Within HSE06+D3, β-InSe (P63/mmc) is found to have a net moment of 0.00 μB per atom.

Within DFT-r2SCAN, Ta3Mn2 (P4/mmm) is found to have a net moment of 0.00 μB per atom.

A (100)-oriented surface of MgNi5As2 (P21/m) (slab: large) was studied in the study of adsorption in BEEF-vdW (on RPBE's structures), where its spread of the adsorption energy of H over BEEF-vdW's ensemble equals 0.11 eV, its spread of the adsorption energy of S over BEEF-vdW's ensemble equals 0.19 eV and its spread of the adsorption energy of H less that of S over BEEF-vdW's ensemble equals 0.21 eV.

SbSe2 (C2/m) was studied in r2SCAN+rVV10, where its density equals 5.64 g/cm³, its energy above competing phases equals -2 meV/atom and its cohesive energy equals 2.98 eV/atom.

Within DFT-r2SCAN, Rb5YO4 (Pmmn) is found to have an elongation of the equilibrium shape of 1, a flatness of the equilibrium shape of 1.49, a share of the equilibrium shape on its main form of face of 43 %, a mean surface energy of the equilibrium shape of 0.31 J/m², a formation energy of a 5 nm particle of -1.742 eV per atom and a sphericity of the equilibrium shape of 0.88.

Within RPA, on RPBE's structures, a (11-20)-oriented surface of GdSi2 (P6/mmm) (sites: 1) is found to have an adsorption energy of H in the RPA of -0.01 eV.

Zr2CoCuSn2 (P3m1) was studied in DFT-r2SCAN, where its bulk modulus equals 115 GPa.

ZnBeGe2N4 (Pmn21) was studied in a search for surface states (r2SCAN), where its calculated part of the gap that surface states fill equals 0.16 eV, its calculated reach of filled surface states into the gap equals 0.07 eV and its calculated reach of empty surface states into the gap equals 0.09 eV.

AgCd2GaTe4 (I-4) was studied in DD-r2SCANH with spin-orbit coupling, where its excess of the least direct gap over the band gap by DD-r2SCANH equals 0.00 eV.

Within DFT-HSE06, Cu2CdIn2Se5 (C2221) is found to have a calculated band gap of 0.82 eV.

Within r2SCAN+rVV10, VTe2 (C2/m) is found to have an exfoliation energy without the dispersion term of 4.7 meV/Å².

ZnCN2 (R-3m) was studied in r2SCAN+rVV10, where its bulk modulus equals 129 GPa.

Pd2Pt5Zn (I4/mmm) was studied in DFT-r2SCAN, where its shear modulus equals 72 GPa and its Young's modulus equals 196 GPa.

CaMgS2 (R-3m) was studied in r2SCAN+U ΔSCF, scaled to measurement, where its estimated energy of Ce³⁺'s lowest 4f-5d absorption equals 2.69 eV.

YSb3S6 (P21/m) was studied in derived from HSE06, and from the study of doping limits (r2SCAN+rVV10, against HSE06's band edges), where its span between the two doping limits equals 0.96 eV.

PtGa (P4/mmm) was studied in DFT-r2SCAN, where its net moment equals 0.00 μB per atom.

A (100)-oriented surface of CuMnO2 (C2/m) was studied in DFT-r2SCAN, where its ionization potential equals 5.08 eV.

Within r2SCAN+rVV10, PdTe5 (P2/m) is found to have an energy of formation of -0.14 eV per atom.

Within r2SCAN+rVV10, against HSE06's band edges, an antimony-on-scandium antisite defect in ScSbS3 (Pnma) is found to have a defect's donor level, below the conduction-band bottom of 1.45 eV and a defect's deepest level, from the nearer band edge of 0.67 eV.

NaFe3O5 (Pnnm) was studied in r2SCAN+U, where its calculated band gap equals 1.32 eV.

double perovskite Sr2ZnUO6 was studied in DFT-HSE06, where its calculated least direct gap equals 3.66 eV.

Within DFT-r2SCAN, La4PdSi3 (Pmm2) is found to have a shear modulus of 26 GPa and a Young's modulus of 68 GPa.

Within r2SCAN+rVV10, zinc-blende CdTe (F-43m) is found to have a volume of 34.6 Å³ per atom. In the lab, it shows a volume of 34.01 Å³/atom (diffraction).

The (110) surface of Ti2NbO6 (P42/mnm) was studied in DFT-r2SCAN, where its adsorption energy of whole CH4 in r2SCAN equals -0.20 eV.